Task: estimate the GGA-PBEsol result for Ta3Nb3Sn2 (space group Pmm2).
Answer: lattice constant a 5.201 Å, lattice constant b 5.321 Å, lattice constant c 5.257 Å, density 12.09 g/cm³, mean distance to the nearest neighbour 2.667 Å and shortest distance from Nb to its first shell of neighbours 2.549 Å

Q: What does LDA give for Ge3SiO8 (space group P2) (+1.5% uniaxial strain along [100])?
A: The calculated band gap is 1.9 eV.

Task: estimate the r²SCAN result for Hf1 O4 Si1 (space group P2, monoclinic) (uniaxial strain ε = -1.5% along [010]).
Answer: calculated band gap 5.2 eV
In experiments on unstrained Hf1 O4 Si1 (amorphous), the band gap is 6.0 eV.

Q: What does GGA-PBE give for BaZn2B2 (space group I4/mmm) (remark: without LO-TO splitting)?
A: The highest zone-center phonon frequency is 422 cm-1.

Q: What does rev-vdW-DF2 give for Cl3 Nb1 O1 (space group P-42_1m, tetragonal) (uniaxial strain ε = +3.6% along [100]) (remark: doubtful)?
A: The hole mass (harmonic mean over directions) is 2.692 m_e.

Q: What does GGA-PBEsol give for C1 Hf1 N1 Zr1 (space group Pm, monoclinic) (uniaxial strain ε = +1% along [010])?
A: The density of states within about 0.4 eV of the Fermi level is 0.240 states/eV per atom, the energy relative to the unstrained cell is 1.564 meV/atom and the uniaxial stress, positive in tension is 4.389 GPa.

Q: What does r²SCAN+rVV10 give for Co1 Mn2 Pd1 (space group P4/mmm, tetragonal)?
A: The density of states within about 0.2 eV of the Fermi level is 0.354 states/eV per atom, the mean Fermi velocity is 4.885 10⁵ m/s, the spin polarisation near the Fermi level is 41.71 % and the largest spin moment on one atom is 3.671 μB.

Q: What does GGA-PBE give for Ga2Ge2O7 (space group Fd-3m)?
A: The bulk modulus is 198 GPa.

Q: What does GGA-PBE give for Co1 Ni1 Si6 Ti1 (space group I4mm, tetragonal) (uniaxial strain ε = +1.5% along [100])?
A: The lattice constant c is 19.05 Å, the density is 4.293 g/cm³, the mean distance to the nearest neighbour is 2.357 Å, the shortest distance from Co to its first shell of neighbours is 2.274 Å, the longest distance from Co to its first shell of neighbours is 2.352 Å and the mean transverse strain is -0.430 %.

Q: What does WC give for Li2CuTeS3I (space group Cm)?
A: The hole mass (harmonic mean over directions) is 0.746 m_e.

Task: estimate the GGA-PBEsol result for Cs1 F4 Lu1 (space group R-3m, rhombohedral) (same cell size and shape as RbLuF4).
Answer: shear modulus (Hill average) 27.95 GPa, Young's modulus (Hill average) 75.66 GPa, elastic constant C11 111.7 GPa, elastic constant C12 72.81 GPa, elastic constant C13 66.92 GPa and elastic constant C33 142.0 GPa

Q: What does PBE+U give for Fe1 O5 Pb1 V1 (space group C2/m, monoclinic)?
A: The formation energy is -1.9 eV/atom.

Q: What does GGA-PBE give for Co3 Li4 Mn1 O8 (space group R-3m, rhombohedral) (remark: doubtful: the average over energy may be far from the value at the Fermi level itself, and can even change the other way)?
A: The density of states within about 0.4 eV of the Fermi level is 0.266 states/eV per atom and the spin polarisation near the Fermi level is -74.03 %.

Q: What does GGA-PBEsol give for ordered Sn0.25Ge0.75 (space group P-4m2, tetragonal) (uniaxial strain ε = +2% along [110])?
A: The volume is 26 Å³/atom.

Q: What does GGA-PBEsol give for Mn1 O6 Sr2 V1 (space group P4/mmm, tetragonal) (under 4 GPa)?
A: The volume is 11 Å³/atom.

Q: What does PBE+U give for KCo4BiO7 (space group Cmc21)?
A: The lattice constant a is 6.337 Å, the lattice constant b is 10.98 Å and the lattice constant c is 10.34 Å.

Q: What does PET-MAD-S 1.6 (machine-learned potential) give for Ga6 P1 Sb1 Te4 (space group C2/m, monoclinic)?
A: The lowest optical phonon at the zone centre (negative if imaginary) is 29.30 cm⁻¹.

Q: What does r²SCAN give for HfTiN2 (space group C2/m) (+0.8% biaxial strain in the (001) plane)?
A: The longest distance from Ti to its first shell of neighbours is 2.276 Å and the strain normal to the (001) plane is -0.509 %.

Q: What does r²SCAN give for B2 NiGa (space group Pm-3m, cubic)?
A: The volume is 12 Å³/atom.
Experiment gives NiGa (Pm-3m) a volume of 12.02 Å³/atom (diffraction).

Task: estimate the AM05 result for As4 Mo5 (space group I4/m, tetragonal).
Answer: volume 17 Å³/atom

Q: What does PBE+D4 give for zinc-blende CdSe (under biaxial strain of -0.75% in the (111) plane)?
A: The volume is 29 Å³/atom.
As measured, unstrained CdSe (P63mc) has a volume of 28.05 Å³/atom (diffraction).

Q: What does GGA-PBEsol give for Hf5 N6 Nb1 (space group C2/m, monoclinic) (uniaxial strain ε = -1% along [100])?
A: The longest distance from N to its first shell of neighbours is 2.279 Å and the mean transverse strain is 0.268 %.

Q: What does GGA-PBE give for an atomically thin sheet of ordered Ta0.5Nb0.5SSe (uniaxial strain of -2% parallel to the shortest primitive vector)?
A: The density of states within about 0.2 eV of the Fermi level is 0.522 states/eV per atom.

Q: What does LDA give for B20 NiSi (space group P213) (-3% uniaxial strain along [111])?
A: The calculated band gap is 0.0 eV.
As measured, unstrained NiSi (Pnma) has a band gap of 0 eV (a metal, no gap).

Q: What does GGA-PBEsol give for VFeSb (space group F-43m) (on the lattice of NbFeSb)?
A: The elastic constant C44 is 31.09 GPa, the largest spin moment on one atom is 0.000 μB and the Poisson's ratio (Hill average) is 0.328.

Task: estimate the GGA-PBEsol result for Au2 Fe1 Ni4 (space group R-3m, rhombohedral).
Answer: calculated band gap 0.0 eV

Task: estimate the PBE+D3(BJ) result for S2 Se2 V1 Zr1 (space group P-3m1, trigonal) (under biaxial strain of +1.5% in the (0001) plane).
Answer: density of states within about 0.2 eV of the Fermi level 0.457 states/eV per atom, spin polarisation near the Fermi level 71.01 %, largest spin moment on one atom 1.242 μB, energy relative to the unstrained cell 3.593 meV/atom and mean in-plane stress, positive in tension 1.892 GPa

Task: estimate the GGA-PBE result for O2 Si1 (space group R32, rhombohedral).
Answer: static dielectric constant 4
As measured, O2 Si1 (amorphous, quartz glass) has a static permittivity of 3.8.

Q: What does GGA-PBEsol give for Al2 Fe1 La3 O9 (space group P4/mmm, tetragonal)?
A: The volume is 11 Å³/atom.

Q: What does HSE06@PBE give for Mg1 O3 Pb2 (space group P4mm, tetragonal)?
A: The calculated band gap is 2.7 eV.

Q: What does LAK give for O2 Pb1 S1 Sn1 (space group P4/mmm, tetragonal)?
A: The volume is 17 Å³/atom.

Task: estimate the HSE06@PBE result for CuAu-ordered Al0.5Ga0.5As.
Answer: calculated smallest direct gap 1.577 eV